Computed values

* BaSi2 (I41/amd): DFT (r2SCAN) energy of formation -0.39 eV per atom [expt.: BaSi2 (Pnma): formation enthalpy = -140 kJ/mol, or -0.484 eV/atom (powder, Knudsen effusion vapour pressures)]
* trigonal CdAs2O6 (No. 162): DFT (r2SCAN) energy of formation -1.45 eV per atom
* K3Rh3TeSe5 (Cm): hybrid DFT (HSE06) energy of formation -0.90 eV per atom
* hexagonal yttrium palladium phosphide YPdP (No. 194): vdW-DF3-opt2 energy of formation -1.29 eV per atom
* tetragonal calcium palladium telluride CaPdTe (No. 109): DFT-PBEsol energy of formation -1.03 eV per atom
* Ba2Cu3 (R-3m): DFT-PBEsol energy of formation 0.10 eV per atom
* triclinic manganese platinum sulfide MnPtS4 (No. 2): rVV10 energy of formation -0.55 eV per atom
* tetragonal Pt4GeSi (No. 123): DFT (LDA) energy of formation -0.57 eV per atom